intermetallic LiMgLaPd₂ (I4̄m2) | r²SCAN+SOC | theoretical band-gap energy: 0.00 eV
FH₂Na₃ (P3̄m1) | DD-r²SCANH | theoretical band-gap energy: 6.91 eV
Hf2PdTe3Se3 (R3) | HSE | theoretical band-gap energy: 0.53 eV
Ge₄PbSeTe₄ (I4/mmm) | HSE | theoretical band-gap energy: 0.63 eV
Ba₂IN (R3̄m) | r²SCAN0 | theoretical band-gap energy: 2.83 eV
S₅TeV₂Zr (P3m1), at the lattice parameters of V₂MoS₅Te | HISS | theoretical band-gap energy: 0.00 eV
CSi₇ (Pm), at the lattice parameters of Ge₇C | HSE (remark: doubtful) | theoretical band-gap energy: 0.20 eV
BaHLiO (P4/nmm) | HSE | theoretical band-gap energy: 3.34 eV
strontium gallium oxide Sr₃Ga₂O₆ (I4/mmm) | GW (G0W0@r²SCAN) | theoretical band-gap energy: 2.91 eV
CaBe2PAs (I4mm), on the lattice of SrBe2PAs | LDA (VWN) | theoretical band-gap energy: 0.58 eV
Na3HF2 (Immm) | GGA-PBEsol | theoretical band-gap energy: 4.33 eV
intermetallic RhCuAl₄ (P4/mcc) | r²SCAN | theoretical band-gap energy: 0.00 eV
Ge5S4Se (C2/m) | PBE0-1/3 (remark: doubtful: the k-mesh, or the interpolation on it, may be too coarse) | theoretical band-gap energy: 0.81 eV
CuAgGaAlO4 (I-4) | r²SCAN | theoretical band-gap energy: 0.00 eV
vacancy-ordered double perovskite rubidium hexabromotellurate | GW (G0W0@PBE) | theoretical band-gap energy: 3.21 eV [observed: optical gap 2.07 eV (powder, UV-visible absorption edge)]
chromium aluminum hydride CrAlH₆ (R3̄) | HSE | theoretical band-gap energy: 2.75 eV
CaCdOS (P63mc), on the lattice of CaCdOSe | DD-RSH-CAM | theoretical band-gap energy: 3.43 eV
rubidium sodium titanium oxide RbNaTiO₃ (Cmcm) | r²SCAN | theoretical band-gap energy: 4.08 eV
intermetallic Ti₂TaNb₃ (P3m1), at the lattice parameters of Ti₂TaW₃ | HSE | theoretical band-gap energy: 0.00 eV
sodium magnesium silver fluoride NaMgAgF₆ (P312), at the lattice parameters of NaMgCuF₆ | HSE (remark: doubtful: the cells may be in different spin or electronic states, so their differences needn't come from the stated change) | theoretical band-gap energy: 0.00 eV
Sr2GeS4 (P21/m) | HSE | theoretical band-gap energy: 3.46 eV
BiCs₂F₅O (I4mm) | GW (G0W0@HSE06) | theoretical band-gap energy: 5.75 eV
intermetallic ZrRhPdAg (Pmmm) | HSE12 | theoretical band-gap energy: 0.00 eV
lithium calcium nitride Li₄CaN₂ (I4₁/amd), at the lattice parameters of Li₄SrN₂ | PBEsol+D3 | theoretical band-gap energy: 1.11 eV